Computed values

Experimentally, CdI2 (CdI2 type, P-3m1) has a shear modulus of 8.51 GPa (298 K, Hill average of single-crystal elastic constants, Brillouin scattering). We ran LDA on 4H-CdI2 and found that its G_Hill is 11.07 GPa, its VRH-averaged elastic modulus E is 28.39 GPa and its relative total energy (R-3m phase taken as zero) is -0.01 meV atom⁻¹. When NbTaN2 in P-6m2 is calculated with MACE-MPA-0 (machine-learned potential), the G_Hill is 177.1 GPa, the VRH-averaged elastic modulus E is 453.0 GPa, the stiffness matrix element C11 is 634.0 GPa, the stiffness matrix element C12 is 244.4 GPa, the stiffness matrix element C13 is 201.8 GPa and the stiffness matrix element C33 is 526.0 GPa. When Ga3Al3PAs5 in P3m1 is calculated with PET-OMat-S (machine-learned potential), the G_Hill is 40.22 GPa, the VRH-averaged elastic modulus E is 99.93 GPa, the stiffness matrix element C11 is 122.6 GPa, the stiffness matrix element C12 is 42.39 GPa, the stiffness matrix element C13 is 27.54 GPa and the stiffness matrix element C33 is 141.6 GPa. We ran MACE-MPA-0+D3(BJ) (machine-learned potential) on Ta3SbO10 in Pm and found that its G_Hill is 78.47 GPa, its VRH-averaged elastic modulus E is 207.3 GPa, its νH is 0.321, its polycrystalline P-wave velocity is 6.548 km s⁻¹, its speed of sound (shear waves, polycrystal) is 3.360 km s⁻¹ and its Debye temperature derived from elastic moduli is 464.1 K. We ran PBE on Cd2SSe in R-3m and found that its G_Hill is 30.10 GPa, its VRH-averaged elastic modulus E is 78.36 GPa, its stiffness matrix element C11 is 104.6 GPa, its stiffness matrix element C12 is 46.51 GPa, its stiffness matrix element C13 is 46.41 GPa and its stiffness matrix element C33 is 104.5 GPa. When luzonite-type Ga3InN4 is calculated with PBEsol, the G_Hill is 87.51 GPa, the VRH-averaged elastic modulus E is 224.3 GPa, the stiffness matrix element C11 is 239.7 GPa, the stiffness matrix element C12 is 137.3 GPa and the stiffness matrix element C44 is 125.3 GPa. When SrPbNb2O6 in P4/mmm is calculated with SevenNet-l3i5 (machine-learned potential), the G_Hill is 63.86 GPa, the VRH-averaged elastic modulus E is 169.3 GPa, the stiffness matrix element C11 is 319.2 GPa, the stiffness matrix element C12 is 87.36 GPa, the stiffness matrix element C13 is 84.16 GPa and the stiffness matrix element C33 is 304.1 GPa. We ran PET-OMat-S (machine-learned potential) on Zn2AsBr in R3m (remark: doubtful: it relaxed to a cell whose proportions differ from the given one's by over 8%) and found that its G_Hill is 16.68 GPa, its VRH-averaged elastic modulus E is 41.70 GPa, its stiffness matrix element C11 is 70.92 GPa, its stiffness matrix element C12 is 34.30 GPa, its stiffness matrix element C13 is 5.28 GPa and its stiffness matrix element C33 is 40.19 GPa. In the lab, CdF2 (Fm-3m) shows a shear modulus of 33 GPa, a C11 of 184 GPa (fluorite, single crystal, 295 K), a C12 of 68 GPa (fluorite, single crystal, 300 K, ultrasonic), a C44 of 21.8 GPa (cubic) and a Poisson's ratio of 0.358 (fluorite, 295 K, Hill average of single-crystal constants, ultrasonic pulse). When cubic CdF2 is calculated with SevenNet-0 (machine-learned potential), the G_Hill is 19.45 GPa, the VRH-averaged elastic modulus E is 54.36 GPa, the stiffness matrix element C11 is 146.6 GPa, the stiffness matrix element C12 is 58.94 GPa, the stiffness matrix element C44 is 10.50 GPa and the νH is 0.397. In experiments on CdSe (F-43m), the Young's modulus is 53 GPa (film, on GaSb (211)B substrate, nanoindentation). In experiments on CdSe (P63mc), the shear modulus is 15.3 GPa and the Poisson's ratio is 0.38 (polycrystal, 295 K, from pulse-echo speeds of sound). When zinc-blende CdSe in F-43m is calculated with Stillinger-Weber (force field), the G_Hill is 31.25 GPa, the VRH-averaged elastic modulus E is 78.49 GPa, the stiffness matrix element C11 is 87.51 GPa, the stiffness matrix element C12 is 36.53 GPa, the stiffness matrix element C44 is 35.82 GPa and the νH is 0.256. When V2Ta3C5 in C2/m is calculated with PET-MAD-S 1.6 (machine-learned potential), the G_Hill is 149.4 GPa, the VRH-averaged elastic modulus E is 372.1 GPa, the νH is 0.245, the polycrystalline P-wave velocity is 6.248 km s⁻¹, the speed of sound (shear waves, polycrystal) is 3.631 km s⁻¹ and the Debye temperature derived from elastic moduli is 550.9 K. We ran MACE-MPA-0 (machine-learned potential) on B2 AlRh in Pm-3m and found that its G_Hill is 103.8 GPa, its VRH-averaged elastic modulus E is 266.2 GPa, its stiffness matrix element C11 is 318.8 GPa, its stiffness matrix element C12 is 146.2 GPa, its stiffness matrix element C44 is 117.4 GPa and its νH is 0.282.